GGA-PBEsol run on ScLiK2Br6 (No. 87) finished: cell volume per atom = 28.7 Å3/atom
HSE06@PBE run on W3MoO12 (Pmm2) finished: theoretical band-gap energy = 1.99 eV
r2SCAN0 run on C7H5P (No. 7), +0.5% uniaxial strain along [010] (remark: doubtful: the cell may not be fully relaxed) finished: theoretical lowest direct bandgap = 5.043 eV
EAM (force field) run on CoPt4Ni3 (I4/mmm) finished: cell volume per atom = 12.7 Å3/atom
HSE06+D3(BJ) run on niobium(IV) selenide (No. 186) finished: theoretical band-gap energy = 0.00 eV; vs experiment: NbSe2 (P63/mmc): band gap 0 eV (a metal, no gap)
PET-OMat-S (machine-learned potential) run on nickeline (NiAs) (P63/mmc), -1.5% biaxial strain in the (10-10) plane finished: cell volume per atom = 14.2 Å3/atom; vs experiment: unstrained NiAs (P63/mmc): volume 14.07 Å³/atom (diffraction)
vdW-DF2 run on Pt2Sn2TiSe10 (No. 156), +1.2% uniaxial strain along [1-100] finished: cell volume per atom = 26.8 Å3/atom
optB88-vdW run on ordered Hf0.25Ti0.25Zr0.5Te2 (No. 5) finished: E_form = -0.86 eV atom⁻¹
DFT-LDA run on C12H12Br2Cl2AuN2 (P-1) finished: DOS near E_F (about ±0.4 eV) = 0.091 states/eV per atom
r²SCAN run on TiMo2S6 (No. 162) finished: DOS near E_F (about ±0.2 eV) = 0.471 states/eV per atom
GGA-PBEsol run on Sn3VTi4 (No. 139) finished: E_form = -0.26 eV atom⁻¹
PET-MAD-S 1.6 (machine-learned potential) run on CaAs (No. 194), started as wurtzite finished: ΔE relative to P-62m = 505.5 meV per atom
GGA-PBEsol run on Ti7Ir (No. 10) finished: DOS near E_F (about ±0.2 eV) = 1.591 states/eV per atom, ΔE relative to Fm-3m = -108.2 meV per atom
r²SCAN run on Sn3S4Se2, two-dimensional structure, +3% biaxial strain in its plane finished: ionization energy = 6.75 eV
HISS run on CI2Se4 (No. 33), at 6 GPa (remark: doubtful) finished: average electron effective mass = 0.35 mₑ
HSE run on ordered SnS0.4Se0.8Te0.8 (No. 156) finished: DOS near E_F (about ±0.4 eV) = 0.214 states/eV per atom
r²SCAN run on CuCoIrW (No. 216) (remark: doubtful) finished: DOS near E_F (about ±0.2 eV) = 0.559 states/eV per atom, largest atomic spin magnetic moment = 1.404 μ_B
MS2 run on GaAgTeS (No. 24) finished: theoretical band-gap energy = 0.81 eV
GGA-PBEsol run on ε-cobalt metal (No. 213), -2.4% biaxial strain in the (001) plane finished: net spin moment = 1.60 Bohr magnetons per atom; vs experiment: unstrained Co (close-packed): saturation moment per atom 1.7 μB
GGA-PBEsol run on PrRbSe2 (No. 166), at 1.5 GPa finished: cell volume per atom = 30.4 Å3/atom; vs experiment: PrRbSe2 (R-3m) at ambient pressure: volume 32.34 Å³/atom (153 K, diffraction)
GLLB-SC run on HfBa2O4 (No. 139), -1% biaxial strain in the (110) plane finished: theoretical lowest direct bandgap = 6.409 eV
GGA-PBEsol run on Co2BaSi (No. 59) finished: cell volume per atom = 19.7 Å3/atom
DD-r2SCANH run on TaTl2KSe4 (No. 121) finished: theoretical lowest direct bandgap = 3.117 eV
r²SCAN run on ordered Hg0.75Zn0.25S0.5Se0.5 (No. 156) finished: crystallographic density D_x = 7.065 g/cc, average nearest-neighbor distance = 2.526 Å, lattice constant a = 4.164 Å, mean distance between the mercury site and the 4 closest atoms = 2.610 Å
HSE run on Mo4GeC2As (No. 187) finished: cell volume per atom = 13.1 Å3/atom
PET-OMAD-S (machine-learned potential) run on CaCu2In2S5 (P1) finished: bulk modulus B = 61 GPa
DFT-LDA run on elemental gallium (No. 166), -1.5% biaxial strain in the (0001) plane finished: theoretical band-gap energy = 0.00 eV; vs experiment: unstrained Ga (phase not stated): band gap 0 eV (a metal, no gap)
GGA-PBEsol run on PdPt2Co8Mn (No. 38) finished: DOS near E_F (about ±0.4 eV) = 1.169 states/eV per atom, spin polarization near the Fermi level = -45.10 %, largest atomic spin magnetic moment = 3.133 μ_B
r²SCAN run on Bi3SbO2S4 (Cm) (remark: doubtful) finished: harmonic mean of the directional hole effective masses = 2.011 mₑ
PET-OMAD-S (machine-learned potential) run on RhAs (Pnma), +1.6% uniaxial strain along [001] finished: cell volume per atom = 15.4 Å3/atom; vs experiment: unstrained RhAs (Pnma): volume 15.09 Å³/atom (diffraction)
r2SCAN+rVV10 run on PtTi2ZrSi4 (No. 6), +1.6% biaxial strain in the (001) plane finished: DOS near E_F (about ±0.2 eV) = 0.480 states/eV per atom
DFT-LDA run on AlB2-type chromium diboride finished: net spin moment = 0.00 Bohr magnetons per atom